Simulation summary

Crystal & Space group & Case & Theory & Remark & Result & measured \\
\hline
CsHgLiTe₂ & No. 119 & - & PBEsol & - & calculated widest gap near the Fermi level 0.755 eV; calculated gap between filled and empty levels 0.755 eV & - \\
3R-CuO₂Y & - & barium substitutional on yttrium (Ba_Y), 1 in 7 & HSE06 & - & calculated widest gap near the Fermi level 3.330 eV; calculated gap between filled and empty levels 0.000 eV; net spin moment of the cell 1 μB; largest spin moment on one atom 0.396 μB & undoped CuO2Y (phase not stated): optical gap 3.5 eV \\
HfI₆Na₂ & - & atomically thin sheet & HSE06 & - & calculated widest gap near the Fermi level 3.407 eV; calculated gap between filled and empty levels 3.407 eV & - \\
Hg₃S₈Zn₅ & No. 6 & neutral vacant mercury site (Va_Hg) (site 3 of 3), 32-atom cell & HSE06 & doubtful: the moment doesn't fit the electron count, so bands are partly filled on this k-mesh & calculated widest gap near the Fermi level 1.526 eV; calculated gap between filled and empty levels 0.000 eV; net spin moment of the cell 1.5 μB; largest spin moment on one atom 0.282 μB & - \\
Sc2GaAlN4 & Pm & neutral Sc-on-Al antisite, 32-atom cell & HSE06 & - & calculated widest gap near the Fermi level 3.782 eV; calculated gap between filled and empty levels 3.782 eV & - \\
MgO₂Zn & No. 25 & neutral vacant oxygen site (Va_O) (site 2 of 6), 32-atom cell & CAM-B3LYP & - & calculated widest gap near the Fermi level 5.818 eV; calculated gap between filled and empty levels 5.818 eV & Mg0.5Zn0.5O (alloy): band gap 4.5 eV (film, metastable solid solution) \\
CsH₆AsC₂Se₂ & No. 15 & neutral vacant arsenic site (Va_As), 48-atom cell & HSE06 & - & calculated widest gap near the Fermi level 1.738 eV; calculated gap between filled and empty levels 1.738 eV; net spin moment of the cell 1 μB; largest spin moment on one atom 0.295 μB & - \\
Mg₂SiTe₄ & No. 121 & - & HSE06 & - & calculated widest gap near the Fermi level 2.367 eV; calculated gap between filled and empty levels 2.367 eV & - \\
β-NOTa & - & phosphorus substitutional on nitrogen (P_N), 6.25% P & r²SCAN & doubtful: the cell isn't fully relaxed & calculated widest gap near the Fermi level 1.558 eV; calculated gap between filled and empty levels 1.558 eV & undoped NOTa (P21/c): band gap 2.4 eV (powder, diffuse reflectance) \\
AlAs₃Ga₃Sb & No. 160 & neutral antimony-on-arsenic antisite (Sb_As) (site 2 of 6), 48-atom cell & HSE06 & - & calculated widest gap near the Fermi level 0.478 eV; calculated gap between filled and empty levels 0.478 eV & - \\
CdIn₄O₈Zn & No. 160 & neutral vacant zinc site (Va_Zn), 56-atom cell & DD-r²SCANH & - & calculated widest gap near the Fermi level 1.809 eV; calculated gap between filled and empty levels 0.119 eV; net spin moment of the cell 2 μB; largest spin moment on one atom 0.160 μB & - \\
ZrO2 & P42/nmc & Cd substituting for Zr, 1 in 16 & r²SCANh & - & calculated widest gap near the Fermi level 4.628 eV; calculated gap between filled and empty levels 0.000 eV; net spin moment of the cell 2 μB; largest spin moment on one atom 0.234 μB & undoped ZrO2 (tetragonal, P42/nmc): band gap 5.8 eV \\
chalcopyrite AgAlS2 & I-42d & Ir substituting for Al, 1 in 8 & TASK & - & calculated widest gap near the Fermi level 1.321 eV; calculated gap between filled and empty levels 0.000 eV & undoped AgAlS2 (I-42d): band gap 3.13 eV (single crystal, room-temperature gap) \\
NaBrF2 & P63/mmc & Te substituting for Br, 1 in 8 & Hartree-Fock & doubtful: the cell's symmetry or starting geometry may have kept it from a lower structure & calculated widest gap near the Fermi level 2.900 eV; calculated gap between filled and empty levels 0.000 eV & - \\
Cd₄Te₇Zn₃ & No. 44 & - & DD-r²SCANH & - & calculated widest gap near the Fermi level 1.772 eV; calculated gap between filled and empty levels 1.772 eV & - \\
CoK₂O₄Sn & No. 82 & - & TPSSh & - & calculated widest gap near the Fermi level 1.559 eV; calculated gap between filled and empty levels 1.559 eV; largest spin moment on one atom 2.594 μB & - \\